Simulation summary

B3PW91 predicts that a Sb atom occupying a Ge lattice site in Ge₂Mg₃O₈Zn (#166) (site fraction 1/4) (remark: doubtful: the moment doesn't fit the electron count, so bands are partly filled on this k-mesh) has a theoretical maximum gap around the Fermi energy of 1.891 eV, a theoretical energy gap between occupied and unoccupied states of 0.000 eV, a total magnetization of the cell of 0.778 μB and a largest local magnetic moment (spin contribution) of 0.242 μB.
r²SCAN+rVV10 predicts that a neutral P vacancy in FO₄PV (#2) (28 atoms/cell) has a theoretical maximum gap around the Fermi energy of 1.277 eV and a theoretical energy gap between occupied and unoccupied states of 0.364 eV.
PBEsol predicts that ordered CdS₀.₁₂₅Te₀.₈₇₅ (#38) has a theoretical maximum gap around the Fermi energy of 0.503 eV and a theoretical energy gap between occupied and unoccupied states of 0.503 eV.
HSE06 gives the neutral Cu interstitial in Ba₂O₆SnTi (#38) (30 atoms/cell) (remark: doubtful) a theoretical maximum gap around the Fermi energy of 2.018 eV, a total magnetization of the cell of 0.250 μB and a largest local magnetic moment (spin contribution) of 0.222 μB.
HSE06 predicts that a neutral Ge-on-Sn antisite in C₅GeSi₄Sn₂ (#3) (24 atoms/cell) has a theoretical maximum gap around the Fermi energy of 0.919 eV and a theoretical energy gap between occupied and unoccupied states of 0.919 eV.
HSE06 predicts that P substituting for N in H3GaNF3 (C2) (1 in 6) has a theoretical maximum gap around the Fermi energy of 6.199 eV and a theoretical energy gap between occupied and unoccupied states of 6.199 eV.
HSE06 predicts that a neutral P interstitial in InGa4P3As2 (I-4m2) (30-atom cell) has a theoretical maximum gap around the Fermi energy of 0.848 eV and a theoretical energy gap between occupied and unoccupied states of 0.000 eV.
HSE06 predicts that a neutral Mg vacancy in MgHg3Te4 (Pmn21) (32-atom cell) has a theoretical maximum gap around the Fermi energy of 0.715 eV.
HSE06 gives As substituting for P (site 1 of 2) in Ba3In2P4 (C2/c) (1 in 16) a theoretical maximum gap around the Fermi energy of 1.812 eV and a theoretical energy gap between occupied and unoccupied states of 1.812 eV.
DSH gives InGaB2N4 (I-42m) a theoretical maximum gap around the Fermi energy of 3.666 eV and a theoretical energy gap between occupied and unoccupied states of 3.666 eV.
r2SCAN gives a neutral O interstitial in GaAl7Sb8 (Cm) (32-atom cell) a theoretical maximum gap around the Fermi energy of 0.997 eV and a theoretical energy gap between occupied and unoccupied states of 0.000 eV.
HSE06 predicts that a 2D slab of Cd₂Cl₆Mg has a theoretical maximum gap around the Fermi energy of 5.589 eV and a theoretical energy gap between occupied and unoccupied states of 5.589 eV.
HSE06 gives a neutral In vacancy (site 1 of 2) in Sc3In2AlN6 (Pmm2) (48-atom cell) (remark: doubtful: the moment doesn't fit the electron count, so bands are partly filled on this k-mesh) a theoretical maximum gap around the Fermi energy of 2.000 eV, a theoretical energy gap between occupied and unoccupied states of 0.000 eV, a total magnetization of the cell of 2 μB and a largest local magnetic moment (spin contribution) of 0.261 μB.
DD-RSH-CAM gives N₃YZn₃ (#194) a theoretical maximum gap around the Fermi energy of 2.097 eV and a theoretical energy gap between occupied and unoccupied states of 2.097 eV.
r2SCAN gives a Sr atom occupying a Ba lattice site in beta-BaCu₂S₂ (site fraction 1/5) (remark: doubtful) a theoretical maximum gap around the Fermi energy of 0.879 eV. In the lab, undoped BaCu2S2 (α, Pnma) shows a band gap of 2.3 eV.
HSE06 predicts that Ga₃PSb₂ (#146) has a theoretical maximum gap around the Fermi energy of 0.302 eV and a theoretical energy gap between occupied and unoccupied states of 0.302 eV.
PBEsol+D3(BJ) gives Cl substituting for S in Be3ZnS2Se2 (Cmm2) (1 in 8) a theoretical maximum gap around the Fermi energy of 2.406 eV and a theoretical energy gap between occupied and unoccupied states of 0.000 eV.
HSE06 predicts that a neutral Hf interstitial in ordered Hf₀.₂₅Zr₀.₇₅O₂ (#21) (36 atoms/cell) (remark: doubtful: a label or description may not fit the structure that was computed) has a theoretical maximum gap around the Fermi energy of 3.689 eV and a theoretical energy gap between occupied and unoccupied states of 1.038 eV.
SCAN+rVV10 gives As₄Ba₃P₂Sr₃ (#189) a theoretical maximum gap around the Fermi energy of 0.571 eV and a theoretical energy gap between occupied and unoccupied states of 0.571 eV.
HSE06 gives Ba2SrO3 (Immm) a theoretical maximum gap around the Fermi energy of 3.526 eV and a theoretical energy gap between occupied and unoccupied states of 3.526 eV.
DD-RSH-CAM gives a Sn atom occupying an As lattice site in thortveitite-type As₂Ca₂O₇ (#12) (site fraction 1/6) (remark: doubtful) a theoretical maximum gap around the Fermi energy of 5.801 eV.
GW (G0W0 from HSE06) predicts that MgZn2O3 (C2221) has a theoretical maximum gap around the Fermi energy of 3.956 eV and a theoretical energy gap between occupied and unoccupied states of 3.956 eV. When MgZn2O3 (alloy, P63mc) is measured, the band gap is 3.99 eV (film, optical transmission).
HSE06 predicts that a Sr atom occupying a Ca lattice site in scheelite-type CaMoO₄ (#88) (site fraction 1/4) has a theoretical maximum gap around the Fermi energy of 4.970 eV and a theoretical energy gap between occupied and unoccupied states of 4.970 eV. Experiment gives undoped CaMoO4 (tetragonal scheelite, I41/a) a band gap of 3.79 eV (powder, UV-vis diffuse reflectance).
rSCAN gives a Cl atom occupying an I lattice site in CsH₂I (#59) (site fraction 1/8) a theoretical maximum gap around the Fermi energy of 4.880 eV and a theoretical energy gap between occupied and unoccupied states of 4.880 eV.